DFT results

crystal  space group  method  energy of formation [eV/atom]  experiment
SnZnBa  P-6m2, no. 187  r²SCAN  -0.62  -
GdCsTe3O8  R-3, no. 148  r²SCAN  -1.79  -
C14H13N4O6V  P-1  r²SCAN+rVV10  -0.31  -
ZnFe2F6  P42/mnm  r²SCAN+U  -2.56  -
SnInS2  P-1, no. 2  r²SCAN+rVV10  -0.50  -
Ba3VB3O9  R-3, no. 148  r²SCAN+U  -2.99  -
InTl2KF6  P21/c, no. 14  r²SCAN  -2.54  -
Tl3OBr  P63/mmc, no. 194  r²SCAN+rVV10  -0.78  -
Li7Sn2  Cmmm  r²SCAN  -0.41  formation enthalpy -366.3 kJ/mol (powder, 298 K)
CsRbOs2O8  C2/m  r²SCAN+rVV10  -1.33  -
ZnYRbSe3  Cmcm, no. 63  r²SCAN+rVV10  -1.64  -
Tl3MoO3F3  R3  r²SCAN  -2.00  -